Formula; Symmetry; System; lab value; Theory; Remark; top zone-centre optical mode [1/cm]
GeSi3O8; Immm; at 8 GPa; -; MACE-MPA-0 (machine-learned potential); without LO-TO splitting; 932
Sn2GePb; P3m1; -; -; SevenNet-0 (machine-learned potential); without LO-TO splitting; 189
Cs3Rb2Br2I3; I4/mmm; -; -; PBE; without LO-TO splitting; 92
cubic perovskite CsCaCl3; Pm-3m; +3% biaxial strain in the (110) plane; -; PBE; without LO-TO splitting; 228
hexagonal diamond Si; P63/mmc; +4.5% biaxial strain in the (0001) plane, other dimensions held; unstrained Si (4-layer polytype, P63/mmc): highest zone-centre phonon 516 cm⁻¹ (powder, Raman at room temperature); optB86b-vdW; without LO-TO splitting; 474
3R-MoS2; R3m; at 0.5 GPa; MoS2 (P63/mmc) at ambient pressure: highest zone-centre phonon 470 cm⁻¹ (300 K, infrared reflectivity); MACE-MPA-0+D3(BJ) (machine-learned potential); without LO-TO splitting; 491
TaNb3Si2C6; P3m1; -; -; PET-OMAD-S (machine-learned potential); without LO-TO splitting; 789
Cd3HgSe3Te; P3m1; -; -; r2SCAN; without LO-TO splitting; 186
SiGe3; P-4m2; +2.4% biaxial strain in the (001) plane; -; GFN1-xTB (tight binding); without LO-TO splitting; 303
Al2PSb; R3m; -; -; r2SCAN; without LO-TO splitting; 418
rock-salt RbI; Fm-3m; -; RbI (Fm-3m): highest zone-centre phonon 76 cm⁻¹ (film, far-infrared transmission); RPBE; without LO-TO splitting; 52
YSc2N3; I4/mmm; (001) plane strained biaxially by +1.6%; -; PBEsol; without LO-TO splitting; 594
Hf3Si3N8; R3; -; -; PET-OMAD-S (machine-learned potential); without LO-TO splitting; 905
Zn6S3SeTe2; P3m1; -; -; PET-OMat-S (machine-learned potential); without LO-TO splitting; 314
LaTiAl2O6; R32; -; -; PET-OMat-S (machine-learned potential); without LO-TO splitting; 741
Na4SrTe2F2; P4/mmm; -; -; PET-MAD-S 1.6+D3(BJ) (machine-learned potential); without LO-TO splitting; 246